First-principles data

body-centered cubic molybdenum by WC => calculated Eg 0.00 eV; vs measured: band gap = 0 eV (a metal, no gap)